Simulation summary

crystal  space group  case  method  remark  computed band gap [eV]  observed
β-Si3N4  -  initial structure: P63  DFT-PBE  -  4.21  Si3N4 (amorphous): band gap 5.0 eV (approximate value)
tetragonal CsRbCu2Hf2N4  I-42m  -  DFT-PBEsol  -  0.19  -
B4 MgSe  -  -  GW (G0W0@PBE)  -  3.93  MgSe (zinc blende, F-43m): band gap 4.05 eV (300 K)
tungstenite (WS2)  P6_3/mmc  -2.25% axial strain in the [11-20] direction  r²SCAN+D3(BJ)  -  1.14  unstrained WS2 (layer-type, P63/mmc): band gap 1.35 eV
monoclinic Ga2Al2SiO8  Cm  (001) in-plane biaxial strain of +1.5%, no out-of-plane cell relaxation  DFT-r2SCAN  -  3.86  -
trigonal ordered GaP0.5As0.5  P3m1  +4.5% shear, axes [11-20] and [1-100]  GW (G0W0@PBEsol)  -  1.26  unstrained GaP0.5As0.5 (alloy, F-43m): band gap 2.0 eV (300 K)
cubic TiNbCu4  F-43m  +1% (001) biaxial strain  PW91  -  0.00  -
rhombohedral GeSnCSe  R3m  2 GPa  DFT-PBE  -  0.00  -
VW2N3  R32  -  DFT-PBE  -  0.00  -
WZ InP  -  1 GPa  HSE06@PBE  -  1.24  InP (P63mc): band gap 1.42 eV (nanostructure, 300 K, photoluminescence)
cubic Ba2TiSnO6  Fm-3m  in the unit cell of Ba2ZrSnO6  DFT-PBE  -  1.98  -
tetragonal Sr2PbSnF8  P4mm  -  DFT (LDA)  -  3.35  -
trigonal PtCoAl  P3m1  -  DFT-PBE  -  0.00  -
cubic SrZrO3  Pm-3m  -  HSEsol  -  4.82  -
CdMgSSe  P3m1  -  DFT (LDA)  -  1.28  -
La2Ni7  R-3m  +2% biaxial strain in the (0001) plane, other dimensions held  DFT-PBEsol  -  0.00  -
Ta2WRu  P4/mmm  +3% uniaxial strain along [110], other dimensions held  DFT (LDA)  -  0.00  -
trigonal MgBe2As2  P-3m1  -  DFT-PBE  -  0.37  -
tetragonal SiO2  I-4m2  -  WC  -  6.51  SiO2 (quartz, P3121): band gap 9.0 eV (approximate)
monoclinic YScGa4N6  Cm  (100) in-plane biaxial strain of +1.6%, no out-of-plane cell relaxation  DFT (LDA)  -  2.48  -
orthorhombic AuIn3  Immm  in the unit cell of CuIn3  DFT-PBEsol  -  0.00  -
tetragonal Li2TaAsO6  P4/m  -  DFT-PBE  doubtful  0.65  -
In2GaAs3  Cm  Cm order  rSCAN  -  0.00  -
Fe3In2  R-3m  +1% biaxial strain in the (0001) plane, other dimensions held  DFT-PBEsol  -  0.00  -
SnPtS4  -  sheet  GLLB-SC  -  2.13  -
hexagonal ThZn2  P6/mmm  -  r²SCAN+rVV10  -  0.00  -
rhombohedral ordered Ga0.5Al0.5N  R3m  in the unit cell of InAlN2  DFT (LDA)  -  1.71  -
tetragonal PbPdHfO4  I4mm  -  DFT-HSE06  -  1.60  -
SnGeN2  I-42d  at 8 GPa  DFT-PBE  -  0.23  -
W4GaS8  F-43m  +1.5% biaxial strain in the (001) plane, other dimensions held  DFT-PBE  -  0.00  -
trigonal Sr3Zr2HfO9  P-3m1  in the unit cell of Ba3Zr2HfO9  PW91  -  3.25  -
YInS2Cl2  -  two-dimensional crystal  RPBE  -  3.02  -